First-principles data

CaCdO₂ (calcium cadmium oxide) in P4/mmm, +1.2% (001) biaxial strain by LDA → wavenumber of the lowest-lying optical phonon at the Brillouin zone centre (negative if imaginary) 130.0 cm^-1
LiCuMn₂O₄ (lithium copper manganese oxide) in P1̄, -3.6% (001) biaxial strain by PBE (remark: doubtful: the cells may differ in a second way, such as a distortion that only some of them made, so their differences needn't come from the stated change) → average volume per atom 11.1 A^3/atom
Sr₂ZrSnO₆ (strontium zirconium tin oxide) in Amm2 by rigid-ion Morse (force field) → B0 168 GPa
FeCoPt in P3m1 by PBEsol → electronic density of states near the Fermi level (within about 0.2 eV) 1.179 states/eV per atom, ⟨vF⟩ 2.733 10⁵ m/s, spin polarization around the Fermi energy -65.31 %, largest single-site spin moment (m_max) 2.697 μ_B, orientationally averaged unscreened plasma frequency 6.059 eV, unscreened plasma energy in the basal plane 6.489 eV
marcasite FeS2 in Pnnm, -0.8% uniaxial strain along [001] by r2SCAN → hole effective mass (harmonic mean over directions) 0.789 m₀, elastic strain energy 0.894 meV atom⁻¹, uniaxial tensile stress (negative in compression) -2.251 GPa
RuPdNi₂Si₄ (ruthenium palladium nickel silicide) in Pm by PBEsol → average volume per atom 12.8 A^3/atom
ordered Ge₀.₂₅Si₀.₇₅O₂ in P2/m, ε_[100] = -2.4%, uniaxial by PET-OMat-S (machine-learned potential) → average volume per atom 8.4 A^3/atom
GaAl2PAs2 in I-4m2 by PET-MAD-S 1.6 (machine-learned potential) → B0 70 GPa
PbSn₂Se₃ (lead tin selenide) in P3̄m1, ε_[0001] = -4.5%, uniaxial by PBEsol → elastic strain energy 7.948 meV atom⁻¹, uniaxial tensile stress (negative in compression) -1.983 GPa
ordered MgS₀.₅Se₀.₅ in P4̄m2, -2% (001) biaxial strain by PBEsol → lattice parameter along the a axis 4.017 angstrom, unit cell dimension c 5.946 angstrom, density 2.763 g/cm3, mean nearest-neighbor separation 2.478 angstrom, shortest Se–neighbor distance in the first coordination shell 2.543 angstrom, largest Se–ligand distance in the first coordination shell 2.543 angstrom
Ga₂AsCl in Pmn2₁, +2% biaxial strain in (001), no Poisson relaxation by PBEsol → mean nearest-neighbor separation 2.440 angstrom, shortest Cl–neighbor distance in the first coordination shell 2.500 angstrom, largest Cl–ligand distance in the first coordination shell 2.594 angstrom
LiBeAs (lithium beryllium arsenide) in P4/nmm, +1.5% (110) biaxial strain by GW (G0W0 from PBE) → calculated minimum vertical band gap 2.057 eV
NaCuH2Se2 in Pccm, on the lattice of NaCuH2S2 by HSE06 → calculated minimum vertical band gap 2.627 eV
CsAu₃Se₂ (cesium gold selenide) in P3̄m1, -1.5% (101̄0) biaxial strain by HSE06@PBE → calculated E_gap 1.98 eV
Fe₂Co₆NiSi₃ (iron cobalt nickel silicide) in I4/mmm, ε_[100] = +2%, uniaxial by vdW-DF-cx → magnetic moment 0.99 μB/atom
ReMoS₃Se in P3m1 by rev-vdW-DF2 → E_f -0.62 eV/atom
SnSi6Ge7 in R3, -1.6% biaxial strain in the (0001) plane by GFN1-xTB (tight binding) (remark: doubtful: the gap is so narrow that the bands may be inverted) → electron band mass 0.31 m₀
graphite (C) in P6₃/mmc, +1% (0001) biaxial strain by GFN1-xTB (tight binding) → average volume per atom 8.7 A^3/atom; vs observed: unstrained C (P63/mmc): volume = 8.82 Å³/atom (diffraction)
SbVS₄ in P6̄m2, NSP calculation by LDA (remark: doubtful) → electronic density of states near the Fermi level (within about 0.4 eV) 0.617 states/eV per atom
Ba₂SnTiO₆ (barium tin titanium oxide) in P4/mmm, under 8 GPa pressure by PET-MAD-S 1.6 (machine-learned potential) → average volume per atom 12.9 A^3/atom
YGa₃N₄ (yttrium gallium nitride) in Pm3̄m, at the lattice parameters of YSc₃N₄ by r2SCAN → VRH shear modulus G 81.27 GPa, isotropic Young's modulus in the Voigt–Reuss–Hill (VRH) scheme 197.8 GPa, elastic stiffness c11 165.8 GPa, elastic stiffness c12 91.78 GPa, elastic stiffness c44 136.5 GPa
Pb₂BiNbO₆ (lead bismuth niobium oxide) in Amm2 by r2SCAN → E_f -1.78 eV/atom
ordered CdSe₀.₂Te₀.₈ in I4/mmm, under 1 GPa pressure by revTPSS → electronic density of states near the Fermi level (within about 0.2 eV) 0.395 states/eV per atom
NiTiCl₆ (nickel titanium chloride) in R3, +3% biaxial strain in (0001), no Poisson relaxation by revPBE → magnetic moment 0.25 μB/atom
ZrTiPd2Si4 in Pm, -1% biaxial strain in the (100) plane by PBEsol → calculated E_gap 0.00 eV
Si₅C₃Ge₂ in Imm2 by PET-MAD-S 1.6 (machine-learned potential) → average volume per atom 13.6 A^3/atom
RuCo₂PdSi₈ (ruthenium cobalt palladium silicide) in Pmmm by r²SCAN+rVV10 → E_f -0.35 eV/atom
MoSeS in C2/m, +2% (100) biaxial strain by rVV10 → hole effective mass (harmonic mean over directions) 0.770 m₀
Fe2SSe in P-6m2, at 6 GPa by r²SCAN+SOC → calculated E_gap 0.00 eV
InVGe₂ (indium vanadium germanide) in R3m by PBEsol → electronic density of states near the Fermi level (within about 0.2 eV) 0.504 states/eV per atom, ⟨vF⟩ 4.062 10⁵ m/s
ordered Pd₂Ge₀.₅Si₀.₅ in P6̄m2, under 6 GPa pressure by PBE → average volume per atom 14.4 A^3/atom
ZrTi3Si2Ge2 in Pm, -1% biaxial strain in the (001) plane by r2SCAN → average volume per atom 15.9 A^3/atom